Task: estimate the PBE result for monoclinic Ta₂NbCo₈Al (space group C2/m).
Answer: density of states within about 0.4 eV of the Fermi energy 0.716 states/eV per atom and mixing energy relative to Ta₃Co₈Al and Nb₃Co₈Al in the C2/m structure 0.206 meV per atom

Q: What does HSE06 give for the (101̄0) facet of wurtzite indium(III) antimonide (space group P6₃mc) (t_film = 16.1 Å)?
A: The CBM depth below vacuum is 4.1 eV.
In the lab, InSb (cubic, F-43m) shows an electron affinity of 4.59 eV.

Q: What does PBEsol give for the (110) surface of MnCoAl2 (space group P4/mmm) (4.0 Å film)?
A: The net magnetization is 0.6 Bohr magnetons per atom.

Q: What does PBE give for the (010) surface of Pt2GeSi (space group P21/m) (3.6 Å film) (remark: doubtful: it includes the strain energy of another functional's geometry)?
A: The surface energy per unit area is 0.9 J m⁻².

Task: estimate the PBE result for triclinic Zr₈CN₇ (space group P1̄).
Answer: density of states within about 0.4 eV of the Fermi energy 0.315 states/eV per atom

Task: estimate the WC result for the (010) facet of orthorhombic TaW (space group Cmmm) (t_film = 9.2 Å) (remark: doubtful: it includes the strain energy of another functional's geometry).
Answer: surface energy per unit area 3.0 J m⁻²

Q: What does rev-vdW-DF2 give for Ta_W in monoclinic ordered W₀.₅Mo₀.₅O₃ (space group Pm) (on 1 of 4 sublattice sites)?
A: The net magnetic moment of the simulation cell (spin only) is 1 Bohr magnetons and the maximum local spin moment is 0.474 Bohr magnetons.

Q: What does r2SCAN+rVV10 give for Cl_N× in tetragonal rhenium nitride tetrachloride (space group I4) (24 atoms per supercell, pure elements as reference) (remark: doubtful: it includes the strain energy of another functional's geometry)?
A: The ΔEf is -0.9 eV.

Task: estimate the PBE result for the (0001) facet of hcp cobalt (space group P6₃/mmc) (t_film = 9.9 Å).
Answer: work function Φ 3.9 eV
Experiment gives the (0001) surface of Co (P63/mmc) a work function of 5.1 eV (hcp, (0001) face, 300 K, photoemission).

Task: estimate the MACE-MPA-0 (machine-learned potential) result for Al4HfZrO10 (space group Amm2).
Answer: enthalpy of formation -3.3 eV/atom

Q: What does PBE give for tetragonal Na₂FeZnAs₂ (space group P4̄m2) (remark: not the ground state)?
A: The net magnetization is 0.5 Bohr magnetons per atom.

Task: estimate the HSE06 result for the (100) surface of Nb2AsP (space group Pmm2) (8.4 Å film).
Answer: work function Φ 4.9 eV

Q: What does PBEsol give for cubic SnPbZr₆O₈F₁₂ (space group F4̄3m)?
A: The enthalpy of formation is -3.4 eV/atom.

Task: estimate the PBEsol result for trigonal In₂GaP₂Sb (space group P3m1).
Answer: a-axis lattice constant 4.195 Å and unit-cell edge length c 10.40 Å

Task: estimate the PBE result for the (0001) facet of D019 Fe₃Ge (t_film = 4.2 Å).
Answer: density of states within about 0.2 eV of the Fermi energy 1.015 states/eV per atom, spin polarisation near the Fermi level -42.19 % and maximum local spin moment 2.241 Bohr magnetons

Task: estimate the MACE-MPA-0 (machine-learned potential) result for the (100) surface of NbNiAl2 (space group I-4m2) (7.6 Å film).
Answer: surface energy per unit area 1.7 J m⁻²

Task: estimate the MACE-MPA-0 (machine-learned potential) result for orthorhombic TaTiZnSi (space group Fmmm).
Answer: average volume per atom 15 Å³ per atom

Task: estimate the PBEsol result for Hgᵢ× in orthorhombic KHg₂ (space group Imma) (24-atom simulation cell, K-rich chemical potentials).
Answer: ΔEf 1.0 eV

Q: What does PBE give for a (010) surface slab of ordered W₀.₅Mo₀.₅Si₂ (~8 Å slab cut parallel to {001} of the tetragonal parent structure, with Al occupying the outermost Si sites)?
A: The average nearest-neighbour interatomic distance is 2.602 Å, the z_max − z_min of the atomic positions is 6.622 Å and the distance from a substituted site to the nearest host atom in the film is 2.634 Å.

Q: What does HSE06@PBE give for the (11-20) surface of hexagonal CsMgCl3 (space group P63/mmc) (11.2 Å film)?
A: The VBM depth below vacuum is 7.8 eV.

Task: estimate the r2SCAN result for the (010) surface of NaCdSb (space group Pnma) (11.8 Å film).
Answer: average nearest-neighbour interatomic distance 2.959 Å, height difference between the highest and lowest nuclei in the film 9.907 Å and shortest interatomic contact 2.797 Å

Task: estimate the HSE06 result for ScGaAl2N4 (space group Pm) (under +3% of biaxial strain in the (010) plane ({11-20} on the underlying hexagonal axes)).
Answer: theoretical max. energy gap near EF 4.037 eV and theoretical E_LUMO − E_HOMO 4.037 eV

Q: What does PBE+SOC give for hexagonal ZrTi₂ (space group P6/mmm)?
A: The density of states within about 0.4 eV of the Fermi energy is 1.129 states/eV per atom.

Task: estimate the HSE06 result for Cuᵢ× in rhombohedral MgPbSeTe (space group R3m) (28 atoms per supercell).
Answer: maximum local spin moment 0.074 Bohr magnetons